According to HSE06, the (10-10) surface of wurtzite CdSe in P63mc (3.7 Å film) has a VBM depth below vacuum of 6.10 eV. When CdSe (P63mc) is measured, the ionisation energy is 6.65 eV.
According to PBEsol, the Hg_{Na} defect in NaIO2F2 in Cmcm, #63 (1 in 4) (remark: doubtful) has a total spin moment per cell of 1.001 Bohr magnetons.
According to PBE0@PBE, the (11-20) surface plane of Cd2PI in P3m1, #156 (6.5 Å film) has a computed VBM–CBM gap of 2.98 eV.
At the LDA level, In3AlP2Sb2 in Fmm2, #42 (remark: doubtful: it includes the strain energy of another functional's geometry) shows a mixing energy relative to In2PSb and Al2PSb in the P-4m2 structure of -0.229 meV/atom.
According to PBE, TaRu2Al in P4/mmm has a lowest zone-centre optic mode frequency (negative when imaginary) of 134.2 cm⁻¹.
According to HSE06, a freestanding sheet of Sn3GeS5Se3 (remark: doubtful) has an electron affinity χ of 5.09 eV.
According to RPBE, the (001) surface plane of rubidium fluoride (RbF) in Fm-3m, #225 (16.4 Å film) has a VBM depth below vacuum of 5.51 eV.
At the PBE level, the (0001) surface plane of Sn3Hg in P63/mmc, #194 (11.0 Å film) (remark: doubtful: it includes the strain energy of another functional's geometry) shows a surface energy γ of 0.25 J m-2.
According to LDA, Bi2Sb6SeS11 in Pm, #6 (remark: doubtful: the gap is so narrow that the bands may be inverted) has a harmonic mean of the directional hole effective masses of 0.349 m₀.
At the WC level, Sn2ZrGeO8 in Pm, #6 (remark: doubtful: it includes the strain energy of another functional's geometry) shows a mixing energy relative to Sn3GeO8 and Zr3GeO8 in the P2/m structure of 3.633 meV/atom.
At the SevenNet-0 (machine-learned potential) level, Si3Ge2Sn in P3m1, #156 shows a lowest zone-centre optic mode frequency (negative when imaginary) of 56.03 cm⁻¹.
At the r2SCAN level, the (11-20) surface plane of In3P2As in P3m1, #156 (4.2 Å film) shows a surface energy γ of 0.54 J m-2.
At the PBEsol level, the (100) surface of MoAs2 in C2/m (15.8 Å film) shows a density of electronic states g(E) within roughly 0.2 eV on either side of the Fermi level of 0.522 states/eV per atom.
At the PBEsol level, the (100) surface plane of Al2ScLaO6 in Imm2, #44 (7.9 Å film) (remark: doubtful: the cell's symmetry or starting geometry may have kept it from a lower structure) shows a computed VBM–CBM gap of 3.05 eV.
According to PET-OMat-S (machine-learned potential), vanadium dioxide(R) has a mean atomic volume of 10.3 Å^3/atom. In experiments on it, the volume is 9.77 Å³/atom (diffraction).
At the r2SCAN+rVV10 level, a sheet of ZnCl2 in R-3m (1 layer) shows an electron affinity χ of 2.90 eV.
According to PBE+D3(BJ), the V_{Te}^{×} defect (site 1 of 3) in W4S5Te3 in Pm, #6 (24-atom cell) has a mean radial displacement of the defect's first coordination shell (positive outward) of -0.128 Å and a maximum host-atom displacement of 0.169 Å.
According to PBE, the (110) surface plane of beta-gallium oxide in C2/m, #12 (12.0 Å film) (remark: doubtful: the cells may differ in a second way, such as a distortion that only some of them made, so their differences needn't come from the stated change) has a VBM depth below vacuum of 6.84 eV.
According to MACE-MPA-0 (machine-learned potential), the (110) surface plane of cadmium tin phosphide chalcopyrite (4.2 Å film) has a surface energy γ of 0.49 J m-2.
According to PBE, a thin film exposing the (010) face of platinum silicide (PtSi) (about 7 Å thick) has a density of electronic states g(E) within roughly 0.2 eV on either side of the Fermi level of 0.381 states/eV per atom.
At the PBEsol level, InAl3P2Sb2 in Fmm2, #42 shows an average distance d_avg from Al to the 4 nearest atoms of 2.523 Å.
According to PBE+D3(BJ), Ca3AsPO8 in R3m, #160 has a heat of formation of -2.65 eV per atom.
According to PBEsol, TaSiC2 in P63mc, #186 has a density of electronic states g(E) within roughly 0.4 eV on either side of the Fermi level of 0.357 states/eV per atom.
At the LDA level, Ga substituting for In in In in I4/mmm (12.5% Ga) (remark: doubtful: the k-mesh, or the interpolation on it, may be too coarse) shows a density of electronic states g(E) within roughly 0.4 eV on either side of the Fermi level of 0.461 states/eV per atom.
At the r2SCAN level, KHg2 in Imma shows an a of 5.216 Å, a lattice parameter b of 7.936 Å and a unit cell dimension c of 9.200 Å. In experiments on it, a = 5.16, b = 8.1, c = 8.77 Å (diffraction, on the paper's own axes).
According to HSE06@PBE, a sheet of Ga2TeSe in P3m1 (1 layer) has a computed VBM–CBM gap of 1.92 eV. In the lab, GaTe0.5Se0.5 (alloy, monoclinic, C2/m) shows a band gap of 1.8 eV (nanostructure, photoluminescence).
At the rev-vdW-DF2 level, tetragonal tin monoxide shows a density of electronic states g(E) within roughly 0.4 eV on either side of the Fermi level of 0.041 states/eV per atom.
According to PBE, trisodium oxybromide (Na3OBr) in Pm-3m, #221 has a computed largest eigenvalue gap in the neighborhood of the Fermi level of 1.859 eV and a computed energy gap between occupied and unoccupied states of 1.859 eV.
At the HSEsol level, the V_{S}^{×} defect (next to 3 Hf) in a sheet of ZrHf2S6 (27-atom cell) shows a VBM depth below vacuum of 5.05 eV.
According to PET-OMat-S (machine-learned potential), a neutral N vacancy in Ti2CN in P4/mmm (32-atom cell, from the pure elements) has a formation energy of 2.80 eV.
At the PBE+D3 level, the (100) surface of AlNO4 in I-4 (4.6 Å film) shows a VBM depth below vacuum of 7.63 eV.
According to PBE+D2, the (001) surface plane of ruthenium dioxide (RuO2) in P42/mnm, #136 (4.6 Å film) has a density of electronic states g(E) within roughly 0.2 eV on either side of the Fermi level of 0.658 states/eV per atom.